Compound	Symmetry	observed	Method	Result
K2Au2SnS4	P-1	-	PBEsol	a-axis lattice constant 7.236 Å; lattice parameter b 8.195 Å; unit-cell edge length c 9.075 Å; interaxial angle alpha 72.23 degrees; angle between the a and c axes 83.11 degrees; unit cell angle ∠(a, b) 69.17 degrees
LiI	Fm-3m	shear modulus = 10.89 GPa (rock salt, single crystal, 295 K, Hill average of single-crystal constants, ultrasonic pulse), Young's modulus = 27.45 GPa (NaCl structure, polycrystal, 298 K, Voigt-Reuss-Hill average of single-crystal constants, from single-crystal elastic constants), Poisson's ratio = 0.262 (NaCl structure, polycrystal, 298 K, Voigt-Reuss-Hill average of single-crystal constants, from single-crystal elastic constants), C11 = 29.22 GPa (295 K, adiabatic constant), C12 = 14 GPa (rock salt, single crystal)	revPBE	effective isotropic shear modulus μ 10.3 GPa; Young's modulus (isotropic average) 25.6 GPa; ν (polycrystalline) 0.247; second-order elastic constant C11 26.4 GPa; second-order elastic constant C12 12.2 GPa; second-order elastic constant C13 12.2 GPa